Pb2CdS2Se (space group Imm2); r2SCAN meta-GGA; E$_{f}$ -0.68 eV atom⁻¹
La$_{2}$Ni$_{2}$SnSiAs$_{2}$ (space group P4mm), +0.5% biaxial strain in the (001) plane; r2SCAN meta-GGA; a 4.229 Å; c 9.752 Å; calculated density 6.586 g/cm³; mean nearest-neighbor separation 2.578 Å; shortest bond length from Sn to its first coordination sphere 2.506 Å; distance from Sn to its farthest first-shell neighbor 2.631 Å
Mg3BN3 (space group P4/mmm); HSE12s; calculated minimum direct band gap 1.626 eV
Co$_{5}$Si (space group Cmmm), no spin; MGGAC; DOS within ~0.4 eV of E$_{F}$ 1.322 states/eV per atom
Mg2Fe3Al (space group R-3m); BLYP; DOS within ~0.2 eV of E$_{F}$ 0.925 states/eV per atom; spin polarization near the Fermi level -43.94 %; maximum local spin moment 1.971 Bohr magnetons
Mg$_{4}$Pd$_{2}$GaAl (space group P$\bar{6}$m2); PET-OMat-S (machine-learned potential); elastic modulus C$_{44}$ 40.23 GPa; Hill-averaged Poisson ratio 0.270; longitudinal wave speed c$_{L}$ in a polycrystal 5.304 km s⁻¹; transverse elastic wave velocity in the polycrystal 2.979 km s⁻¹; θ$_{D}$ from elastic constants 374.6 K
HfZrTi$_{6}$Mn$_{4}$ (space group I4/mmm), at 20 GPa; DFT (PBEsol); V/N 13.3 Å³/atom
mawsonite Cu$_{6}$Fe$_{2}$SnS$_{8}$; MACE-MPA-0 (machine-learned potential) (remark: not the ground state); E$_{f}$ -0.33 eV atom⁻¹
YSn$_{2}$ (space group Cmcm); r2SCAN meta-GGA; DOS within ~0.2 eV of E$_{F}$ 0.410 states/eV per atom
Na$_{3}$Mn$_{2}$BiO$_{6}$ (space group C2); r2SCAN meta-GGA; shortest bond length from O to its first coordination sphere 1.933 Å; distance from O to its farthest first-shell neighbor 1.999 Å
CuZnO2 (space group P3m1); DFT (PBEsol); optical reflectance for 589 nm light 9.339 %; 589 nm refractive index 1.193; imaginary refractive index (589 nm) 0.674; 193 nm refractive index 1.795; imaginary refractive index (193 nm) 0.581
Ba$_{2}$Ag$_{6}$In (space group P$\bar{3}$m1); PET-OMat-S (machine-learned potential); V/N 25.9 Å³/atom
ScIn$_{3}$AlN$_{5}$ (space group Imm2), +3% biaxial strain in the (001) plane, other dimensions held; GAM; energy difference ΔE with respect to the unstrained lattice 20.96 meV atom⁻¹; mean in-plane stress (negative in compression) 7.338 GPa
C$_{2}$H$_{4}$FNO (space group P$\bar{1}$); HSE06+D3(BJ); calculated minimum direct band gap 6.483 eV
Ru9Pt (space group P-6m2), at 10 GPa; r2SCAN meta-GGA; ΔV/V -2.805 %
Be$_{3}$MoN$_{3}$ (space group Cmcm); PET-OMat-S (machine-learned potential); V/N 10.2 Å³/atom
ScInTeS$_{5}$ (space group P1); HSE06 hybrid DFT; calculated minimum direct band gap 2.582 eV; orientationally averaged effective hole mass (harmonic average) 1.282 m₀
NiAgBr$_{6}$ (space group C2/m); PBEsol+DMFT; largest local d moment surviving at long times in the paramagnet 0.329 Bohr magnetons; highest instantaneous on-site magnetic moment of the d electrons 1.019 Bohr magnetons; QP mass enhancement 1.268
Mn$_{3}$N$_{2}$ (space group I4/mmm), -3% uniaxial strain along [001]; r2SCAN meta-GGA (remark: not the ground state); DOS within ~0.2 eV of E$_{F}$ 0.488 states/eV per atom; spin polarization near the Fermi level -1.11 %; maximum local spin moment 3.032 Bohr magnetons [measured: unstrained Mn3N2 (I4/mmm): ordered moment 3.4 μB (for Mn, 11 K, neutron powder diffraction)]
87R-SiC (space group R3m), -0.75% uniaxial strain along [1-100]; r2SCAN meta-GGA; energy difference ΔE with respect to the unstrained lattice 0.910 meV atom⁻¹; applied uniaxial stress (σ > 0 for tension) -3.768 GPa
Sc$_{4}$InC$_{2}$Pb (space group P$\bar{6}$m2); r²SCAN-L; V/N 18.6 Å³/atom
TaTiCo$_{6}$ (space group Pmm2); BEEF-vdW; magnetic moment per atom 0.57 μB/atom
MgTe (space group P4$_{2}$/mnm), -0.5% uniaxial strain along [100]; TASK; median optical excitation energy 7.215 eV
In$_{6}$AlAs$_{2}$Bi$_{5}$ (space group Cm); SevenNet-0 (machine-learned potential); G$_{Hill}$ 10.60 GPa; isotropic Young's modulus in the Voigt–Reuss–Hill (VRH) scheme 28.80 GPa; Hill-averaged Poisson ratio 0.358; longitudinal wave speed c$_{L}$ in a polycrystal 2.751 km s⁻¹; transverse elastic wave velocity in the polycrystal 1.294 km s⁻¹; θ$_{D}$ from elastic constants 131.6 K
Ba$_{2}$SrWO$_{6}$ (space group C2/m); HSE06 hybrid DFT; a 10.43 Å; b-axis length 6.036 Å; c 6.130 Å; calculated density 6.739 g/cm³; mean nearest-neighbor separation 2.127 Å; angle β between the conventional lattice vectors a and c 124.9 degrees
Ni$_{3}$Si (space group Pm$\bar{3}$m), +2% biaxial strain in the (110) plane, other dimensions held; GFN1-xTB (tight binding); energy difference ΔE with respect to the unstrained lattice 5.737 meV atom⁻¹; mean in-plane stress (negative in compression) 2.457 GPa
W$_{3}$InO$_{9}$ (space group P6mm); r2SCAN meta-GGA; calculated band-gap energy 0.00 eV
Ru$_{2}$Mn (space group P$\bar{3}$m1), on the lattice of Fe2Mn; DFT (PBEsol); mean nearest-neighbor separation 2.358 Å; average nearest-neighbor distance at the 8-coordinate Ru site 2.434 Å
MgZnPt$_{6}$ (space group Fm$\bar{3}$m), -0.8% biaxial strain in the (111) plane; DFT (PBEsol); DOS within ~0.2 eV of E$_{F}$ 0.858 states/eV per atom; energy difference ΔE with respect to the unstrained lattice 2.594 meV atom⁻¹; mean in-plane stress (negative in compression) -3.601 GPa
Ga$_{2}$PAs (space group Cm), +3% biaxial strain in the (010) plane; GW (G0W0 from r²SCAN); calculated band-gap energy 1.54 eV [measured: unstrained GaP0.5As0.5 (alloy, F-43m): band gap 2.05 eV]
HfMoS2Te2 (space group P-6m2); rev-vdW-DF2; E$_{f}$ -0.68 eV atom⁻¹
Sn2H2Cl4 (space group P21/c); DFT-LDA (remark: doubtful: it relaxed to a cell whose proportions differ from the given one's by over 8%); E$_{f}$ -0.72 eV atom⁻¹